B21 H18 K1 (No. 5) | DFT-r2SCAN | formation energy: -0.20 eV per atom
Bi1 Co1 Se1 (No. 198) | DFT-r2SCAN | gap slope with pressure: -0.4 meV/GPa | calculated gap slope with log volume: 0.04 eV | calculated least direct gap slope with log volume: -0.11 eV | hydrostatic bulk modulus: 101 GPa
Ac2 Hf1 S6 Tl2 (No. 12) | r²SCAN+SOC | valence spin splitting: 0.00 meV | valence spin splitting coefficient α: 0.00 eV Å | conduction spin splitting: 0.00 meV | conduction spin splitting coefficient α: 0.00 eV Å
C₁₈H₁₅ClO₄ (No. 4) | r²SCAN+rVV10 shifted to the HSE06 gap | onset of direct absorption at 1 per μm: 3.82 eV | calculated onset above band gap: 0.01 eV | onset of direct absorption at 10 per μm: 4.67 eV | direct absorption at 589 nm: 0.00 per μm | efficiency of an ideal solar cell 0.5 μm thick by direct absorption: 0.2 %
Ba2 Ge1 (No. 62) | r²SCAN shifted to the HSE06 gap | refractive index at long wavelengths: 4.11 | electronic permittivity: 16.9 | refractive index at 589 nm: 3.46 | birefringence at long wavelengths: 0.105 | birefringence at 589 nm: 0.229 | onset of direct absorption at 1 per μm: 0.39 eV
Mo1 Ru7 (No. 187) | DFT-r2SCAN | interband ε2 (0.5 eV): 152 | interband ε2 (0.75 eV): 71 | interband ε2 (1 eV): 51 | interband ε2 (1.25 eV): 46 | interband ε2 (1.5 eV): 44 | interband ε2 (2 eV): 50
Ga1 In2 (No. 140) | DFT-r2SCAN | states at the Fermi level: 0.39 per eV per atom
cubic calcium difluoride | DFT-r2SCAN | elastic constant (C11): 172 GPa | elastic constant (C12): 48.6 GPa | elastic constant (C44): 35.2 GPa [experiment: C11 = 164.2 GPa (single crystal, 298 K), C12 = 47 GPa (single crystal, 298 K), C44 = 33.8 GPa (298 K, ultrasonic pulse superposition)]
Bi2 Sc6 W1 (No. 189) | DFT-r2SCAN | colour CIELAB (L*): 73 | colour CIELAB (a*): 8 | colour CIELAB (b*): -1 | colour CIELAB (C*): 9
Pt3 S1 Se4 Y8 (No. 166) | DFT-r2SCAN | mean Bader basin volume (Y): 15.6 Å³ | mean Bader basin volume (Pt): 34.6 Å³ | mean Bader basin volume (Se): 32.6 Å³ | mean Bader basin volume (S): 28.8 Å³
CuCrHfSe4 (Imma) | r²SCAN shifted to the HSE06 gap | refractive index at 589 nm (along a): 3.74 | refractive index at 589 nm (along b): 3.46 | refractive index at 589 nm (along c): 3.87
CaH2Br2 (P-1) | DFT-r2SCAN | hole mass (at 13° from [110]): 0.97 m_e | hole mass (at 19° from [1−10]): 4.2 m_e | hole mass (at 14° from the normal to the ab plane): 20 m_e
La3CSe2 (C2/c) | r²SCAN+rVV10 | mean Bader charge (La): 1.61 e | mean Bader charge (C): -2.05 e | mean Bader charge (Se): -1.39 e
Cl7 Nb3 O5 Rb2 (No. 15) | DFT-r2SCAN | hole mass (along b): 3.3 m_e | hole mass (along c): 3.8 m_e
CsAgHfCl6 (P-31c) | r²SCAN+rVV10 | electrons per atom (filled shells, Cs 5p): 6.0 | band centre from the valence band top (filled shells, Cs 5p): -7.03 eV | electrons per atom (filled shells, Ag 4d): 9.9 | band centre from the valence band top (filled shells, Ag 4d): -1.36 eV | electrons per atom (filled shells, Hf 5d): 2.4 | electrons per atom (filled shells, Cl 3p): 5.5
C19H15BrN2O (P-1) | r²SCAN+rVV10 | quadrupole coupling size (Br): 554 MHz | highest NQR line (Br): 277 MHz